{"formula": "orthorhombic Sn8NiCu", "sg": "No. 21", "xc": "PBE", "calculated energy gap [eV]": 0.0}
{"formula": "orthorhombic Ta2O5(0 1 0) slab", "sg": "No. 59", "case": "6.6 Å film", "measured": "Ta2O5 (phase not stated): band gap = 4.0 eV (n-type)", "xc": "HSE06@PBE", "calculated energy gap [eV]": 3.8}
{"formula": "monoclinic NaSbO2", "sg": "No. 15", "xc": "HSE06", "calculated energy gap [eV]": 2.4}
{"formula": "SrB6", "sg": "Pm-3m", "case": "(110) surface, 8.9 Å film", "measured": "bulk SrB6 (cubic hexaboride (CaB6 type), Pm-3m): band gap = 1.0 eV (20 K, ARPES)", "xc": "HSE06", "calculated energy gap [eV]": 0.0}